First-principles data

formula  space group  system  measured  theory  remark  result
ZrTaNb2N4  P3m1, No. 156  -  -  DFT-r2SCAN  -  density of states within about 0.2 eV of the Fermi level 0.215 states/eV per atom
Mn2Au3Ni3  P-4m2, No. 115  keeping the Mn2Pd3Ni3 lattice  -  DFT-PBEsol  doubtful  density of states within about 0.2 eV of the Fermi level 0.286 states/eV per atom; spin polarisation near the Fermi level 24.43 %
SrNiOTe  Cmcm, No. 63  -  -  DFT-PBEsol  doubtful: the average over energy may be far from the value at the Fermi level itself, and can even change the other way  density of states within about 0.2 eV of the Fermi level 0.375 states/eV per atom
LaTi2BiO6  R32, No. 155  (0001) biaxial strain, ε∥ = +1.6%, ε⊥ = 0  -  SCAN  -  density of states within about 0.2 eV of the Fermi level 0.378 states/eV per atom
Co4InBi  P-6m2, No. 187  P = 3 GPa  -  vdW-DF-cx  -  density of states within about 0.2 eV of the Fermi level 1.617 states/eV per atom; spin polarisation near the Fermi level -55.15 %; largest spin moment on one atom 1.077 μB
rocksalt hafnium mononitride  Fm-3m, No. 225  -  -  DFT-PBEsol  -  density of states within about 0.2 eV of the Fermi level 0.309 states/eV per atom
Na4SrCS  P-6m2, No. 187  -  -  PW91  doubtful  density of states within about 0.2 eV of the Fermi level 0.177 states/eV per atom
Ta3TiVC5  I4mm, No. 107  -  -  DFT-PBE  -  density of states within about 0.2 eV of the Fermi level 0.407 states/eV per atom
Ag3Au2InSn2  Pm  -  -  DFT-PBEsol  -  density of states within about 0.2 eV of the Fermi level 0.310 states/eV per atom
ordered Hf0.25Ti0.75Si  Pm, No. 6  (001) biaxial strain, ε∥ = +1%, ε⊥ = 0  -  DFT-PBE  -  density of states within about 0.2 eV of the Fermi level 0.290 states/eV per atom
Co2ZnAs  Fm-3m, No. 225  -  -  DFT-PBE  -  density of states within about 0.2 eV of the Fermi level 0.483 states/eV per atom; mean Fermi velocity 4.087 10⁵ m/s; spin polarisation near the Fermi level 25.32 %; largest spin moment on one atom 0.725 μB
fluorite-type AuIn2  -  ε_biax = +1% in the (001) plane  -  DFT (LDA)  -  density of states within about 0.2 eV of the Fermi level 0.347 states/eV per atom; mean Fermi velocity 11.30 10⁵ m/s
Ti2CrSi6  C222, No. 21  -  -  DFT (LDA)  -  density of states within about 0.2 eV of the Fermi level 0.366 states/eV per atom
Cr3MnSe4  P2/m  -  -  WC  not the ground state  density of states within about 0.2 eV of the Fermi level 0.615 states/eV per atom; spin polarisation near the Fermi level 19.15 %; largest spin moment on one atom 3.693 μB
molybdenum mononitride  P6_3/mmc, No. 194  P = 12 GPa  -  DFT (LDA)  -  density of states within about 0.2 eV of the Fermi level 0.377 states/eV per atom
CdTl2SnSb4  Cm, No. 8  -  -  DFT-PBEsol  doubtful  density of states within about 0.2 eV of the Fermi level 0.097 states/eV per atom
Mn5FeSn2  Amm2  -1.2% biaxial strain in the (010) plane  -  DFT (LDA)  -  density of states within about 0.2 eV of the Fermi level 1.038 states/eV per atom; spin polarisation near the Fermi level 2.45 %; largest spin moment on one atom 1.984 μB
elemental bismuth-IV  Cmce, No. 64  -  -  rVV10  -  density of states within about 0.2 eV of the Fermi level 0.557 states/eV per atom
antifluorite dimagnesium plumbide  -  -  -  PBE+D3  doubtful  density of states within about 0.2 eV of the Fermi level 0.102 states/eV per atom
Ti2CGe MAX phase  P63/mmc  -  -  DFT (LDA)  -  density of states within about 0.2 eV of the Fermi level 0.414 states/eV per atom
stannite copper manganese tin sulfide  I-42m, No. 121  -  ordered moment 4.28 μB (for Mn, at 2 K, by neutron diffraction, on a single crystal)  DFT-PBEsol  -  density of states within about 0.2 eV of the Fermi level 0.107 states/eV per atom; spin polarisation near the Fermi level 18.15 %; largest spin moment on one atom 4.625 μB
Mo4Se3  R-3m, No. 166  -  -  r²SCAN+rVV10  -  density of states within about 0.2 eV of the Fermi level 0.585 states/eV per atom
ordered Sn0.1Ge0.7Si0.2  R3m, No. 160  (0001) biaxial strain, ε∥ = +2.25%, ε⊥ = 0  -  GFN1-xTB (tight binding)  -  density of states within about 0.2 eV of the Fermi level 0.051 states/eV per atom; energy relative to the unstrained cell 10.96 meV/atom; mean in-plane stress, positive in tension 2.980 GPa
PtNi3GeSi3  Pm, No. 6  uniaxially strained by -1.5% along [100]  -  DFT-r2SCAN  -  density of states within about 0.2 eV of the Fermi level 0.280 states/eV per atom